- TaCoNi2 (Amm2), (100) surface, slab: large: RPBE adsorption energy of N by RPBE -0.91 eV, adsorption energy of NH by RPBE -0.95 eV, adsorption energy of N less that of NH by RPBE 0.04 eV
- Ag2CdGeS4 (Pmn21): r2SCAN meta-GGA magnetic moment 0.0 μB/atom
- La2Mo3O12 (P-42_1m): r2SCAN meta-GGA shear modulus 22 GPa, Young's modulus 58 GPa
- OsCl3 (P63/mcm): r2SCAN+D3 (remark: the magnetic order is undecided) magnetic moment 0.1 μB/atom
- OsIr2(010) (Immm): r2SCAN+rVV10 surface energy 3.7 J/m2
- MgScAlO4 (P2/m): r2SCAN meta-GGA formation energy -3.4 eV/atom
- Sr10GaGe5 (I422), (102) surface: r2SCAN meta-GGA work function 2.7 eV
- Zr6CuAu2 (Fmmm): GGA-PBEsol bulk modulus 126 GPa
- TaO (Pm-3m): r2SCAN meta-GGA density 13.17 g/cm³, energy above competing phases 23 meV/atom, cohesive energy 7.56 eV/atom, states at Fermi level 0.27 per eV per atom
- Cu15TaNb4S20(001) (P-42m): r2SCAN meta-GGA ionization potential 4.8 eV
- Cr7C5 (C2/m): r2SCAN meta-GGA density 5.84 g/cm³, energy above competing phases 59 meV/atom, cohesive energy 5.15 eV/atom, states at Fermi level 0.57 per eV per atom
- BaZnO2 (P3_121): GGA-PBEsol volume 16 Å³/atom [lab value: volume 16.84 Å³/atom (diffraction)]